## KI in Fm-3m
PET-OMAD-S (machine-learned potential) results
average volume per atom: 43.0 Å3/atom
lab value: volume 43.78 Å³/atom (diffraction)